| Formula | Space group | Theory | Result | lab value |
|---|---|---|---|---|
| Co3RuO8 | Immm | DFT-r2SCAN | maximum local magnetic moment 0.43 Bohr magnetons; spontaneous magnetization 0.11 T; absolute spin polarisation at the Fermi level 61 % | - |
| CdAs2O6 (cadmium metaarsenate) | P-31m, no. 162 | DFT-r2SCAN | crystallographic density Dx 5.95 g/cm³; decomposition energy (negative if stable) -77 meV atom⁻¹; cohesive energy 4.02 eV/atom | - |
| Sr2Cu5Al5 | Amm2, no. 38 | DFT-r2SCAN | crystallographic density Dx 4.76 g/cm³; decomposition energy (negative if stable) 40 meV atom⁻¹; cohesive energy 3.70 eV/atom; electronic density of states at the Fermi level N(EF) 0.33 per eV per atom | - |
| CuAlSnSe4 | I-4, no. 82 | r2SCAN+rVV10 | magnetic moment 0.00 μB per atom | - |
| Li2ZnSnSe4 | Pc, no. 7 | DFT-HSE06 | computed Eg^dir 2.58 eV; computed energy gap including spin-orbit interaction 2.46 eV | band gap 2.0 eV (powder, diffuse reflectance), band gap 1.87 eV (monoclinic) |
| Ag3AuO2 | R-3m, no. 166 | DFT-r2SCAN | cell volume per atom 17.8 Å^3/atom | - |
| Fe5SiB2 | I4/mcm, no. 140 | DFT-r2SCAN | cell volume per atom 9.9 Å^3/atom | - |
| LaNi2GeSb | P4/nmm | DFT-r2SCAN | crystallographic density Dx 8.05 g/cm³; decomposition energy (negative if stable) 10 meV atom⁻¹; cohesive energy 4.68 eV/atom; electronic density of states at the Fermi level N(EF) 0.45 per eV per atom | - |